First-principles data

1. TiWC (R3m): PBEsol formation energy -0.43 eV atom⁻¹
2. YPtAs (F-43m): PET-OMAD-S (machine-learned potential) arithmetic mean of the Voigt and Reuss shear moduli 36.91 GPa, isotropic Young's modulus in the Voigt–Reuss–Hill (VRH) scheme 99.85 GPa, C11 157.0 GPa, C12 90.76 GPa, C44 39.68 GPa, ν (Hill average) 0.352
3. C (carbon) (Fd-3m), -1% biaxial strain parallel to (001): GW (G0W0 from PBE) calculated lowest direct bandgap 7.308 eV; vs expt.: unstrained C (diamond, Fd-3m): smallest direct gap = 7.12 eV (onset of direct absorption, natural diamond, optical absorption)
4. WAlN2 (P3m1): PET-OMat-S (machine-learned potential) formation energy -0.70 eV atom⁻¹
5. Ti2RuAl (Fm-3m): PBEsol (remark: without LO-TO splitting) ω_max(Γ) 349 cm-1
6. rock salt strontium telluride, under 1 GPa pressure: GW (G0W0 from PBE) calculated VBM–CBM gap 2.67 eV; vs expt.: SrTe (Fm-3m) at ambient pressure: smallest direct gap = 3.6 eV (optical spectroscopy)
7. tetragonal barium peroxide: HSE06@PBE calculated VBM–CBM gap 3.95 eV
8. B1 hafnium carbide: r2SCAN formation energy -1.14 eV atom⁻¹; vs expt.: formation enthalpy = -225.9 kJ/mol, or -1.171 eV/atom (cubic, 298 K)
9. ordered ZnSe0.5Te0.5 (P-4m2), +3% uniaxial deformation along [001]: PET-MAD-S 1.6 (machine-learned potential) average κL at 300 K 14.41 W m-1 K-1, κL perpendicular to c at 300 K 14.42 W m-1 K-1, c-axis phonon thermal conductivity κph at T = 300 K 14.38 W m-1 K-1, direction-averaged lattice contribution to the thermal conductivity at 300 K with every element isotopically pure 15.09 W m-1 K-1
10. CaZn2Sb2 (P-3m1), +2% biaxial strain parallel to (0001): PBEsol (remark: doubtful) density of states N(E) averaged over approximately EF ± 0.2 eV 0.069 states/eV per atom
11. ordered Mg0.5Zn0.5Se (P-4m2): PET-OMAD-S (machine-learned potential) bulk modulus 53 GPa
12. ordered Sc0.5Ga0.5YN2 (R-3m): AM05 hole conductivity effective mass (directional harmonic mean) 0.556 mₑ
13. MgCuO2 (P-4m2): SCAN largest atomic spin magnetic moment 0.673 Bohr magnetons
14. A15 V3Sn (Pm-3n): PBEsol theoretical density 7.662 g/cm3, mean distance to the closest neighbouring atom 2.523 Å, cell parameter a 4.901 Å, average nearest-neighbor distance at the 12-coordinate Sn site 2.740 Å; vs expt.: a = 4.984 Å (A15)
15. ordered Rb0.25K0.75I (Pm-3m): PBE mixing energy relative to KI and RbI in the Fm-3m structure 5.134 meV atom⁻¹
16. AlB2P2As (I-4m2), ε = +1.5% along [001], all other strain components zero: PBEsol strain energy per atom 2.538 meV atom⁻¹, uniaxial stress (+ tensile, − compressive) 3.652 GPa
17. rutile germanium dioxide, -1.5% biaxial strain parallel to (001): PBEsol bulk modulus 258 GPa; vs expt.: unstrained GeO2 (rutile type, P42/mnm): bulk modulus = 250 GPa
18. fluorite-type strontium chloride: LDA arithmetic mean of the Voigt and Reuss shear moduli 16.79 GPa, isotropic Young's modulus in the Voigt–Reuss–Hill (VRH) scheme 44.71 GPa, C11 82.05 GPa, C12 25.35 GPa, C44 11.65 GPa; vs expt.: shear modulus = 14.34 GPa (fluorite, single crystal, 300 K, isotropic Hill average from single-crystal elastic constants, ultrasonic pulse), C11 = 68 GPa (fluorite, single crystal, 300 K, ultrasonic), C12 = 17.3 GPa (195 K, ultrasonic pulse echo), C44 = 9.72 GPa (195 K, ultrasonic pulse echo)
19. antifluorite Na2S (Fm-3m): PBEsol cell parameter a 6.498 Å, theoretical density 1.890 g/cm3, mean distance to the closest neighbouring atom 2.814 Å, average distance d_avg from Na to the 4 nearest atoms 2.814 Å; vs expt.: a = 6.53 Å (fluorite, X-ray diffraction), density = 1.856 g/cm³ (cubic, 287 K)
20. TiRuNiAl (P4mm): MACE-MPA-0 (machine-learned potential) arithmetic mean of the Voigt and Reuss shear moduli 83.50 GPa, isotropic Young's modulus in the Voigt–Reuss–Hill (VRH) scheme 217.4 GPa, C11 293.1 GPa, C12 135.5 GPa, C13 125.2 GPa, C33 288.2 GPa
21. GaAlBAs3 (P3m1), +3% biaxial strain in the (11-20) plane: HSE03 calculated VBM–CBM gap 0.45 eV
22. α-Sn (Fd-3m), at 6 GPa: PET-OMat-S (machine-learned potential) atomic volume 32.4 A^3/atom; vs expt.: Sn (Fd-3m) at ambient pressure: volume = 34.19 Å³/atom (diffraction)
23. Mg3Sb2 (P-3m1): PBE arithmetic mean of the Voigt and Reuss shear moduli 16.96 GPa, isotropic Young's modulus in the Voigt–Reuss–Hill (VRH) scheme 44.92 GPa, C11 73.20 GPa, C12 37.09 GPa, C13 21.49 GPa, C33 77.48 GPa; vs expt.: shear modulus = 15.7 GPa (resonant ultrasound spectroscopy), Young's modulus = 41 GPa (approximate value)
24. ordered Mg0.5Cd0.5Te (P3m1): PBEsol (remark: without LO-TO splitting) ω_max(Γ) 245 cm-1